Simulation summary

Pt₃Au₆ZnHg₂ intermetallic [Cmm2] was studied in PBEsol (remark: without LO-TO splitting), where its highest-frequency Γ mode without LO–TO splitting equals 162 cm⁻¹.
Within r2SCAN, Zn₅Be₂S₅Te₂ [R3m] (remark: without LO-TO splitting) is found to have a highest-frequency Γ mode without LO–TO splitting of 613 cm⁻¹.
ZrHfGe₂O₈ [Cm] (at a pressure of 10 GPa) was studied in r2SCAN (remark: without LO-TO splitting), where its highest-frequency Γ mode without LO–TO splitting equals 847 cm⁻¹.
Co3Rh [Pm-3m] was studied in PBEsol (remark: without LO-TO splitting), where its highest-frequency Γ mode without LO–TO splitting equals 231 cm⁻¹.
Within PBEsol, the scandium thallium indium selenide Sc₃Tl₂InSe₆ [C2/m] (remark: without LO-TO splitting) is found to have a highest-frequency Γ mode without LO–TO splitting of 267 cm⁻¹.
Within HSE12s, ZrCuIn intermetallic [P6₃mc] (remark: without LO-TO splitting) is found to have a highest-frequency Γ mode without LO–TO splitting of 212 cm⁻¹.
Au₂CuAl₃ intermetallic [P3̄m1] was studied in MACE-MPA-0 (machine-learned potential) (remark: without LO-TO splitting), where its highest-frequency Γ mode without LO–TO splitting equals 247 cm⁻¹.
Within PBEsol, Bi₃Rb₃Te₂SSe₃ [Cm] (same cell size and shape as K₃Bi₃Te₂SSe₃) (remark: without LO-TO splitting) is found to have a highest-frequency Γ mode without LO–TO splitting of 202 cm⁻¹.
Within r2SCAN, Ni₂CuGa₃ intermetallic [P3̄m1] (same cell size and shape as Ni₂CuAl₃) (remark: without LO-TO splitting) is found to have a highest-frequency Γ mode without LO–TO splitting of 231 cm⁻¹.
CaSiF₆ [Fm3̄m] was studied in PET-MAD-S 1.6 (machine-learned potential) (remark: without LO-TO splitting), where its highest-frequency Γ mode without LO–TO splitting equals 712 cm⁻¹.
Within PBEsol, Au₂RbK₂CsP₂ [Pm] (remark: without LO-TO splitting) is found to have a highest-frequency Γ mode without LO–TO splitting of 312 cm⁻¹.
Within r2SCAN, Ir₂RhAl₃ intermetallic [Cmmm] (remark: without LO-TO splitting) is found to have a highest-frequency Γ mode without LO–TO splitting of 367 cm⁻¹.
Within PBE0, ZnCdSi₂As₄ [I4̄] ((100) biaxial strain, ε = -1%) (remark: without LO-TO splitting) is found to have a highest-frequency Γ mode without LO–TO splitting of 409 cm⁻¹.
Within HSE06, ZrSn₂Ga intermetallic [I4/mmm] (remark: without LO-TO splitting) is found to have a highest-frequency Γ mode without LO–TO splitting of 161 cm⁻¹.
L10 FeNi [P4/mmm] was studied in MACE-MPA-0 (machine-learned potential) (remark: without LO-TO splitting), where its highest-frequency Γ mode without LO–TO splitting equals 251 cm⁻¹.
Within HSE06, Mn₃Fe₅ intermetallic [R32] (remark: without LO-TO splitting) is found to have a highest-frequency Γ mode without LO–TO splitting of 338 cm⁻¹.
the titanium carbide Ti₃C₂ [P3̄m1] was studied in r2SCAN (remark: without LO-TO splitting), where its highest-frequency Γ mode without LO–TO splitting equals 625 cm⁻¹.
Sn2GeSiO8 [Cmmm] was studied in PET-OMAD-S (machine-learned potential) (remark: without LO-TO splitting), where its highest-frequency Γ mode without LO–TO splitting equals 796 cm⁻¹.
Within r2SCAN, MgB₂GeN₄ [I4̄2m] (at a pressure of 4 GPa) (remark: without LO-TO splitting) is found to have a highest-frequency Γ mode without LO–TO splitting of 952 cm⁻¹.
the scandium lanthanum gallium oxide Sc₄La₃GaO₁₂ [P1̄] was studied in PBEsol (remark: without LO-TO splitting), where its highest-frequency Γ mode without LO–TO splitting equals 681 cm⁻¹.
Measurements on unstrained SiC (3C (zinc blende), F-43m) find a highest zone-centre phonon of 797.5 cm⁻¹ (292 K, FTIR reflectance). 3C-SiC ((110) biaxial strain, ε = +1.5%) was studied in r2SCAN (remark: without LO-TO splitting), where its highest-frequency Γ mode without LO–TO splitting equals 787 cm⁻¹.
Within PET-OMAD-S (machine-learned potential), Rb2AuLiSe2 [C2/m] (remark: without LO-TO splitting) is found to have a highest-frequency Γ mode without LO–TO splitting of 534 cm⁻¹.
Within r2SCAN+rVV10, Sn2SSeTe2 [P3m1] (remark: without LO-TO splitting) is found to have a highest-frequency Γ mode without LO–TO splitting of 284 cm⁻¹.
Within PBEsol, Mn4Pd4BiSb3 [P-43m] (remark: without LO-TO splitting) is found to have a highest-frequency Γ mode without LO–TO splitting of 209 cm⁻¹.
Within HSE06, SnCuPTe [R3m] (remark: without LO-TO splitting) is found to have a highest-frequency Γ mode without LO–TO splitting of 329 cm⁻¹.
ordered InP₀.₄As₀.₆ [Cm] (at a pressure of 6 GPa) was studied in HSE06 (remark: without LO-TO splitting), where its highest-frequency Γ mode without LO–TO splitting equals 358 cm⁻¹.
Experiment gives unstrained CoSi (B20 cubic, P213) a highest zone-centre phonon of 423.4 cm⁻¹ (single crystal, 40 K, inelastic neutron scattering). the cobalt silicide CoSi [Pnma] (+0.5% uniaxial deformation along [010]) was studied in PBEsol (remark: without LO-TO splitting), where its highest-frequency Γ mode without LO–TO splitting equals 464 cm⁻¹.
RuAl₂ intermetallic [I4/mmm] (+2.25% [001] uniaxial strain, lateral dimensions fixed) was studied in r2SCAN (remark: without LO-TO splitting), where its highest-frequency Γ mode without LO–TO splitting equals 438 cm⁻¹.
the magnesium lanthanum tantalum oxide Mg₂LaTaO₆ [P2₁/c] was studied in PBEsol (remark: without LO-TO splitting), where its highest-frequency Γ mode without LO–TO splitting equals 774 cm⁻¹.
IrPtAl₂ intermetallic [P4/mmm] was studied in HSE06 (remark: without LO-TO splitting), where its highest-frequency Γ mode without LO–TO splitting equals 335 cm⁻¹.
Ga₂Al₂AsBi₃ [P3m1] was studied in PET-OMat-S (machine-learned potential) (remark: without LO-TO splitting), where its highest-frequency Γ mode without LO–TO splitting equals 286 cm⁻¹.
WO3 [Pm-3m] was studied in HSE06 (remark: without LO-TO splitting), where its highest-frequency Γ mode without LO–TO splitting equals 573 cm⁻¹.